Calculated properties

According to SCAN, LuNbO4 in P-4m2 (at 8 GPa) has a V/N of 10.8 Å3/atom.

According to PBE, wurtzite boron phosphide has a V/N of 11.8 Å3/atom. In the lab, BP (F-43m) shows a volume of 11.77 Å³/atom (diffraction).

At the PBEsol level, Y6ScGaN8 in C2/m shows a V/N of 13.3 Å3/atom.

According to PBEsol, ScNbH2 in #47 (under uniaxial strain of +1.6% in the [100] direction) has a V/N of 11.4 Å3/atom.

At the vdW-DF-C09 level, PdCuCoSn in #156 shows a V/N of 15.9 Å3/atom.

According to MACE-MPA-0 (machine-learned potential), CoNiTi2O6 in #146 has a V/N of 10.6 Å3/atom.

At the PBE level, Hf2CoPt3Si4 in #115 ((001) biaxial strain, ε = +1.5%) shows a V/N of 15.6 Å3/atom.

At the SevenNet-0 (machine-learned potential) level, YInGa2O6 in #146 shows a V/N of 12.0 Å3/atom.

According to PBEsol, Li3Al2Bi2 in #12 ((010) biaxial strain, ε = -1%) has a V/N of 22.5 Å3/atom.

At the LDA level, SnO (tin monoxide) in #31 ((010) biaxial strain, ε = -3%) shows a V/N of 16.5 Å3/atom. As measured, unstrained SnO (P4/nmm) has a volume of 17.46 Å³/atom (diffraction).

According to LDA, AuScO2 in #123 has a V/N of 13.2 Å3/atom.

At the PET-OMAD-S (machine-learned potential) level, WC-type molybdenum phosphide (under uniaxial strain of +1.6% in the [0001] direction) shows a V/N of 14.1 Å3/atom. In experiments on unstrained MoP (P-6m2), the volume is 14.35 Å³/atom (diffraction).

At the PBEsol level, FeSi2 in P4/mmm shows a V/N of 12.2 Å3/atom. In experiments on it, the volume is 12.88 Å³/atom (diffraction).

At the GFN1-xTB (tight binding) level, Co2NiSi6 in #139 ((001) biaxial strain, ε = -1%) shows a V/N of 13.9 Å3/atom.

According to revPBE, zinc aluminate spinel in #227 has a V/N of 9.9 Å3/atom. In experiments on it, the volume is 9.44 Å³/atom (diffraction).

At the LDA level, WSiO4 in #216 shows a V/N of 21.6 Å3/atom.

At the MACE-MPA-0 (machine-learned potential) level, BaSrHfNbO6 in #129 shows a V/N of 14.3 Å3/atom.

At the LAK level, NiCu2Al in R-3m shows a V/N of 12.6 Å3/atom.

According to PBE, tetragonal lead titanate in #99 ((001) biaxial strain, ε = -2.4%) (remark: doubtful: it relaxed to a cell whose proportions differ from the given one's by over 8%) has a V/N of 14.0 Å3/atom. As measured, unstrained PbTiO3 (P4mm) has a volume of 12.62 Å³/atom (298 K, diffraction).

According to PBE, RbLuSe2 in #166 (under uniaxial strain of -3% in the [0001] direction) has a V/N of 29.5 Å3/atom. When unstrained RbLuSe2 (R-3m) is measured, the volume is 29.06 Å³/atom (153 K, diffraction).

At the r2SCAN+D4 level, InGa3TeSe3 in #156 (under uniaxial strain of +3% in the [11-20] direction) shows a V/N of 27.8 Å3/atom.

According to PET-OMat-S (machine-learned potential), BaLa3Sb3S in #187 (pressurized to 6 GPa) has a V/N of 35.4 Å3/atom.

At the PBE level, Pb3MgSe4 in #166 shows a V/N of 27.7 Å3/atom.

At the MACE-MPA-0 (machine-learned potential) level, Ti2TaVS8 in #35 ((100) biaxial strain, ε = +1.5%) shows a V/N of 19.8 Å3/atom.